PBE+D3 run on silver sulfide (Ag2S) (Pn-3m, cubic) finished: volume = 26.3 Å³ per atom [experiment: Ag2S (P21/c): volume 17.97 Å³/atom (diffraction)]
EAM (force field) run on Fe-Co-Pd compound Fe9CoPd2 (P4/mmm, tetragonal), (001)-plane biaxial strain: +1.5% finished: volume = 12.2 Å³ per atom
PBEsol run on rock-salt ScN (Fm-3m) finished: volume = 11.2 Å³ per atom [experiment: volume 10.94 Å³/atom (diffraction)]
PBEsol run on InGa2Sb3 (P3m1) finished: volume = 30.6 Å³ per atom
MACE-MPA-0 (machine-learned potential) run on Mn-Co-Ni compound MnCoNi6 (Pmm2, orthorhombic), +2% uniaxial deformation along [010] finished: volume = 11.3 Å³ per atom
PET-MAD-S 1.6 (machine-learned potential) run on barium tungsten sulfide (Ba3WS6) (Fm-3m, cubic) finished: volume = 28.9 Å³ per atom
SevenNet-l3i5 (machine-learned potential) run on Lu-Co-Zn-Pb compound Lu2CoZn4Pb4 (Pmm2, orthorhombic) finished: volume = 22.0 Å³ per atom
GFN1-xTB (tight binding) run on InGa2N3 (I-4m2) finished: volume = 14.2 Å³ per atom
PBEsol run on TaNbO5 (C2/m), -1.2% uniaxial strain along [010] finished: volume = 13.7 Å³ per atom
GFN1-xTB (tight binding) run on ordered Si0.5Ge0.25Sn0.25 (P3m1, trigonal), (0001)-plane biaxial strain: -3% finished: volume = 24.1 Å³ per atom
MACE-MPA-0 (machine-learned potential) run on zirconium tin oxide (Zr3SnO8) (Immm, orthorhombic) finished: volume = 13.2 Å³ per atom
LDA run on potassium cadmium phosphide (K4CdP2) (R-3m, rhombohedral), +1% uniaxial deformation along [0001] finished: volume = 33.4 Å³ per atom
MACE-MPA-0 (machine-learned potential) run on manganese zinc oxide (Mn2ZnO4) (I41/a, tetragonal) (remark: not the ground state) finished: volume = 11.4 Å³ per atom [experiment: Mn2ZnO4 (I41/amd): volume 10.80 Å³/atom (diffraction)]
PBEsol run on theta-Al2O3 (C2/m), at 2.5 GPa finished: volume = 9.4 Å³ per atom [experiment: Al2O3 (C2/m) at ambient pressure: volume 9.37 Å³/atom (diffraction)]
r2SCAN run on SrHgPBr (Pmm2), +2% uniaxial strain along [001] finished: volume = 31.4 Å³ per atom
r2SCAN run on HfTi2SiO8 (Pmmm, orthorhombic), P = 7.5 GPa finished: volume = 10.1 Å³ per atom
PBE run on SnC2O6 (C222, orthorhombic) finished: volume = 12.3 Å³ per atom
r2SCAN run on platinum nickel silicide (PtNiSi) (F-43m, cubic) finished: volume = 14.4 Å³ per atom
PET-OMat-S (machine-learned potential) run on sodium manganese antimonide (NaMnSb) (P4/nmm, tetragonal) (remark: not the ground state) finished: volume = 25.6 Å³ per atom
LDA run on indium gallium aluminum phosphide (InGaAlP3) (P3m1, trigonal) finished: volume = 21.5 Å³ per atom
PBE+D3(BJ) run on W2O3S3 (Cmm2, orthorhombic), -1% uniaxial deformation along [010] finished: volume = 22.8 Å³ per atom
LDA run on rock-salt PbTe finished: volume = 32.1 Å³ per atom [experiment: volume 33.60 Å³/atom (diffraction)]
PBEsol run on Pb2ZrTiO6 (I4/m), +1.5% biaxial strain in the (001) plane finished: volume = 13.2 Å³ per atom
PBE+D3(BJ) run on In2SbBi (P4mm) finished: volume = 28.5 Å³ per atom